Simulation summary

| Compound | Symmetry | System | Method | Volume [Å³ per atom] | measured |
|---|---|---|---|---|---|
| Au3La2BaGe3 | P-6m2 | no spin | PBE | 26 | - |
| CrGa2GeO8 | Amm2 | - | r2SCAN | 11 | - |
| Sc5AuCu4O10 | P63/mmc | - | HSE06 | 13 | - |
| NaLiSr2H6 | P21/c | - | r2SCAN | 13 | - |
| Cu2DySi2 | I4/mmm | - | LDA | 15 | - |
| Sn3Ni12Sb2 | I4mm | - | r2SCAN | 14 | - |
| ZrLu3 | I4/mmm | - | PBE | 27 | - |
| Zn2Ni4Ca | P42/mnm | - | r2SCAN | 14 | - |
| thorium oxyselenide | P4/nmm | - | r2SCAN+D4 | 19 | volume = 19.10 Å³/atom (diffraction) |
| α-zirconium nitride chloride | Pmmn | - | r2SCAN+rVV10 | 20 | ZrNCl (R-3m): volume = 17.29 Å³/atom (diffraction) |
| PdCaBa | P4/nmm | - | r2SCAN | 33 | - |
| Ti2Pr2O5S2 | I4/mmm | - | HSE06 | 16 | - |